SrGaSn (P63/mmc): theory against experiment

Lattice constant c. Calculations give 18.93 Å with r2SCAN and 18.3 Å with PBEsol. In the lab it is 18.664 Å (diffraction).

Volume. Calculations give 28.42 Å³/atom with r2SCAN, 28.44 Å³/atom with MACE-MPA-0 (machine-learned potential), 27.82 Å³/atom with vdW-DF-C09, 28.24 Å³/atom with rev-vdW-DF2, 29.06 Å³/atom with PBE, 27.94 Å³/atom with r2SCAN+rVV10 and 27.45 Å³/atom with PBEsol. In the lab it is 27.91 Å³/atom (diffraction).

Lattice constant a. Calculations give 4.56 Å with PBEsol and 4.562 Å with r2SCAN. In the lab it is 4.552 Å (diffraction).